Computed values

Ge3Si7 (space group Cm) (+1% biaxial strain in the (100) plane) was studied in DFT-PBE, where its a-axis length equals 13.03 angstrom, its unit-cell edge length b equals 3.968 angstrom, its c lattice constant equals 9.718 angstrom, its mass density equals 3.163 g/cm3, its ⟨dNN⟩ equals 2.396 angstrom and its smallest first-neighbour distance of germanium equals 2.432 angstrom.
Within DFT-PBEsol, D022 Al3Mo (-0.8% uniaxial strain along [110]) is found to have an a-axis length of 3.760 angstrom, a c lattice constant of 8.339 angstrom, a mass density of 4.982 g/cm3, a ⟨dNN⟩ of 2.648 angstrom, a smallest first-neighbour distance of molybdenum of 2.648 angstrom and a distance from Mo to its farthest first-shell neighbor of 2.807 angstrom.
Experimentally, BiSe (P-3m1) has a = 5.99 Å (298 K) and a density of 8.31 g/cm³ (nevskite, from X-ray cell). Within PBE+D3(BJ), nevskite (BiSe) is found to have an a-axis length of 4.219 angstrom, a c lattice constant of 22.57 angstrom, a mass density of 8.247 g/cm3, a ⟨dNN⟩ of 2.933 angstrom, a smallest first-neighbour distance of bismuth of 2.869 angstrom and a distance from Bi to its farthest first-shell neighbor of 3.402 angstrom.
Within DFT-r2SCAN, PdPt3GeSi3 (space group Pm) is found to have an a-axis length of 5.660 angstrom, a unit-cell edge length b of 3.599 angstrom, a c lattice constant of 6.041 angstrom, a mass density of 11.45 g/cm3, a ⟨dNN⟩ of 2.430 angstrom and a conventional unit-cell parameter β of 90.11 °.
Within DFT-PBE, AgGdS2 (space group R3m) is found to have an a-axis length of 4.422 angstrom, a c lattice constant of 19.11 angstrom, a mass density of 5.068 g/cm3, a ⟨dNN⟩ of 2.581 angstrom, a smallest first-neighbour distance of silver of 2.561 angstrom and a distance from Ag to its farthest first-shell neighbor of 2.822 angstrom.
Within PBE+U, Co3Cd3B4O12 (space group R3) is found to have an a-axis length of 8.514 angstrom and a c lattice constant of 12.89 angstrom.
Within PBE+D3(BJ), V2SSe2 (space group P-3m1) is found to have an a-axis length of 3.686 angstrom, a c lattice constant of 9.638 angstrom, a mass density of 4.273 g/cm3, a ⟨dNN⟩ of 2.271 angstrom, a smallest first-neighbour distance of vanadium of 2.164 angstrom and a distance from V to its farthest first-shell neighbor of 2.430 angstrom.
Within DFT-PBEsol, a sheet of InS is found to have an a-axis length of 3.832 angstrom, a ⟨dNN⟩ of 2.514 angstrom, a vertical height h between the lowest and highest atoms of 5.155 angstrom, a smallest first-neighbour distance of indium of 2.514 angstrom and a distance from In to its farthest first-shell neighbor of 2.770 angstrom.
PdNi3Si4 (space group Pm) (-0.75% biaxial strain in the (001) plane) was studied in DFT-PBEsol, where its a-axis length equals 5.209 angstrom, its unit-cell edge length b equals 3.326 angstrom, its c lattice constant equals 5.739 angstrom, its mass density equals 6.595 g/cm3, its ⟨dNN⟩ equals 2.294 angstrom and its smallest first-neighbour distance of palladium equals 2.354 angstrom.
Within DFT-PBEsol, Al8TaTi3 (space group Imm2) (+1% biaxial strain in the (010) plane) is found to have an a-axis length of 3.969 angstrom, a unit-cell edge length b of 3.915 angstrom, a c lattice constant of 24.43 angstrom, a mass density of 4.727 g/cm3, a ⟨dNN⟩ of 2.723 angstrom and a smallest first-neighbour distance of tantalum of 2.739 angstrom.
Within DFT-PBE, Ni21V2C6 (space group Fm-3m) is found to have an a-axis length of 10.34 angstrom.
Within DFT-r2SCAN, Hf2SrBaO6 (space group P4/mmm) (+1.5% biaxial strain in the (001) plane) is found to have an a-axis length of 4.196 angstrom, a c lattice constant of 8.212 angstrom, a mass density of 7.784 g/cm3, a ⟨dNN⟩ of 2.242 angstrom, a smallest first-neighbour distance of oxygen of 2.027 angstrom and a distance from O to its farthest first-shell neighbor of 2.098 angstrom.
As measured, ZnGeN2 (Pna21) has a = 5.467, b = 6.446, c = 5.191 Å (powder XRD, on the paper's own axes). orthorhombic ZnGeN2 (space group Pna21) (+1.5% uniaxial strain along [010]) was studied in DFT-PBE, where its a-axis length equals 5.484 angstrom, its unit-cell edge length b equals 6.593 angstrom, its c lattice constant equals 5.236 angstrom, its mass density equals 5.826 g/cm3, its ⟨dNN⟩ equals 1.926 angstrom and its smallest first-neighbour distance of zinc equals 2.063 angstrom.
Within DFT-r2SCAN, VIn2PO8 (space group Amm2) (+2.4% biaxial strain in the (001) plane) is found to have an a-axis length of 6.907 angstrom, a unit-cell edge length b of 5.679 angstrom, a c lattice constant of 8.073 angstrom, a mass density of 4.610 g/cm3, a ⟨dNN⟩ of 1.701 angstrom and a smallest first-neighbour distance of indium of 2.078 angstrom.
Within PBE+D3(BJ), AlB3N4 (space group Imm2) (at 1 GPa) is found to have an a-axis length of 2.635 angstrom, a unit-cell edge length b of 12.87 angstrom, a c lattice constant of 4.701 angstrom, a mass density of 2.406 g/cm3, a ⟨dNN⟩ of 1.498 angstrom and a smallest first-neighbour distance of nitrogen of 1.365 angstrom.
BiSbSeTe2 (space group R3m) was studied in PBE+D3(BJ), where its a-axis length equals 4.243 angstrom, its c lattice constant equals 29.53 angstrom, its mass density equals 7.196 g/cm3 and its ⟨dNN⟩ equals 3.018 angstrom.